{"formula": "cubic Rb2GeF6", "sg": "Fm-3m", "xc": "HSE06", "computed minimum vertical gap between the valence and conduction bands [eV]": 8.87}
{"formula": "KSnO2F", "sg": "P4/mmm", "xc": "HSE06", "computed minimum vertical gap between the valence and conduction bands [eV]": 2.60}
{"formula": "CaZn(CO3)2", "sg": "R-3", "xc": "HSE06", "computed minimum vertical gap between the valence and conduction bands [eV]": 7.08, "ρ_calc [g/cm3]": 3.45, "expt.": "density = 3.44 g/cm³ (minrecordite)"}
{"formula": "CsAg2TaS4", "sg": "I-42m", "xc": "HSE06", "computed minimum vertical gap between the valence and conduction bands [eV]": 1.75}
{"formula": "Ag2PdCl4", "sg": "C2/m", "xc": "HSEsol", "computed minimum vertical gap between the valence and conduction bands [eV]": 2.41, "ρ_calc [g/cm3]": 4.78, "formation energy with respect to competing phases [meV atom⁻¹]": 15}
{"formula": "Sr2YTaO6", "sg": "I4/m", "xc": "HSE06", "computed minimum vertical gap between the valence and conduction bands [eV]": 5.52, "ρ_calc [g/cm3]": 6.38, "formation energy with respect to competing phases [meV atom⁻¹]": 16, "expt.": "Sr2YTaO6 (P21/c): band gap = 4.7 eV (powder, diffuse reflectance)"}
{"formula": "Mn2AlNbO6", "sg": "R3", "xc": "r²SCAN+U", "computed minimum vertical gap between the valence and conduction bands [eV]": 2.59}
{"formula": "TmBS3", "sg": "P6_3/m", "xc": "HSE06", "remark": "4f levels left out", "computed minimum vertical gap between the valence and conduction bands [eV]": 2.98}
{"formula": "K2SnBr6", "sg": "Pnnm", "xc": "HSE06", "computed minimum vertical gap between the valence and conduction bands [eV]": 3.08}
{"formula": "Na2MgF4", "sg": "Fd-3m", "xc": "HSE06", "computed minimum vertical gap between the valence and conduction bands [eV]": 8.64}
{"formula": "Cs3Si2O3(OH)5", "sg": "Cm", "xc": "HSE06", "computed minimum vertical gap between the valence and conduction bands [eV]": 5.75}
{"formula": "TlSn2Cl5", "sg": "I4/mcm", "xc": "HSE06", "computed minimum vertical gap between the valence and conduction bands [eV]": 3.83}
{"formula": "Ca2YF7", "sg": "Immm", "xc": "HSE06", "computed minimum vertical gap between the valence and conduction bands [eV]": 8.52}
{"formula": "Rb2MnCl4", "sg": "I4/mmm", "xc": "r2SCAN", "computed minimum vertical gap between the valence and conduction bands [eV]": 3.69}
{"formula": "Tl3BO3", "sg": "P6_3/m", "xc": "HSEsol", "computed minimum vertical gap between the valence and conduction bands [eV]": 2.10, "computed band gap with SOC [eV]": 1.90, "ρ_calc [g/cm3]": 8.24, "formation energy with respect to competing phases [meV atom⁻¹]": -35}
{"formula": "Li3Bi", "sg": "P3m1", "xc": "HSE06", "computed minimum vertical gap between the valence and conduction bands [eV]": 0.94}
{"formula": "Rb2ZrAs2", "sg": "Ibam", "xc": "HSE06", "computed minimum vertical gap between the valence and conduction bands [eV]": 1.21, "ρ_calc [g/cm3]": 3.66, "formation energy with respect to competing phases [meV atom⁻¹]": -40}
{"formula": "KTlAg2Se2", "sg": "P2_1/m", "xc": "HSE06", "computed minimum vertical gap between the valence and conduction bands [eV]": 1.42}
{"formula": "KNaO", "sg": "P4/nmm", "xc": "r²SCANh", "computed minimum vertical gap between the valence and conduction bands [eV]": 3.95, "ρ_calc [g/cm3]": 2.69, "formation energy with respect to competing phases [meV atom⁻¹]": 1}
{"formula": "Ba2CdAu2O6", "sg": "P2/m", "case": "no spin", "xc": "r²SCAN+rVV10", "computed minimum vertical gap between the valence and conduction bands [eV]": 2.01}
{"formula": "YI3", "sg": "R-3", "xc": "HSE06+D3", "computed minimum vertical gap between the valence and conduction bands [eV]": 3.82, "ρ_calc [g/cm3]": 4.91, "formation energy with respect to competing phases [meV atom⁻¹]": -201, "expt.": "density = 4.62 g/cm³ (trigonal)"}
{"formula": "BaPbF4", "sg": "P4/mmm", "xc": "HSE06", "computed minimum vertical gap between the valence and conduction bands [eV]": 6.39}
{"formula": "MnO2", "sg": "Pbcn", "xc": "r²SCAN+U", "computed minimum vertical gap between the valence and conduction bands [eV]": 1.41, "expt.": "MnO2 (P42/mnm): band gap = 0.26 eV (powder)"}
{"formula": "KGa3", "sg": "I-4m2", "xc": "HSE06", "computed minimum vertical gap between the valence and conduction bands [eV]": 0.67}
{"formula": "B5PS4", "sg": "P3m1", "xc": "HSE06", "computed minimum vertical gap between the valence and conduction bands [eV]": 3.54, "ρ_calc [g/cm3]": 2.39}
{"formula": "LiMgAlF6", "sg": "P312", "xc": "r²SCANh", "computed minimum vertical gap between the valence and conduction bands [eV]": 10.10, "ρ_calc [g/cm3]": 3.28, "formation energy with respect to competing phases [meV atom⁻¹]": 10}
{"formula": "RbLaTi2O6", "sg": "Pmm2", "xc": "r2SCAN", "computed minimum vertical gap between the valence and conduction bands [eV]": 2.87}
{"formula": "Fe2SiO4", "sg": "Pnma", "xc": "r²SCAN+U", "computed minimum vertical gap between the valence and conduction bands [eV]": 2.57}
{"formula": "Li2SrCaF6", "sg": "P2_1/m", "xc": "HSE06", "computed minimum vertical gap between the valence and conduction bands [eV]": 10.10}
{"formula": "Ca6AuN3Br2", "sg": "P-3m1", "xc": "HSE06", "computed minimum vertical gap between the valence and conduction bands [eV]": 1.60}
{"formula": "KZn2InF6", "sg": "P4/mmm", "xc": "r2SCAN", "computed minimum vertical gap between the valence and conduction bands [eV]": 3.67}
{"formula": "CsNi2F8", "sg": "P2/m", "xc": "r²SCAN+U", "computed minimum vertical gap between the valence and conduction bands [eV]": 0.60}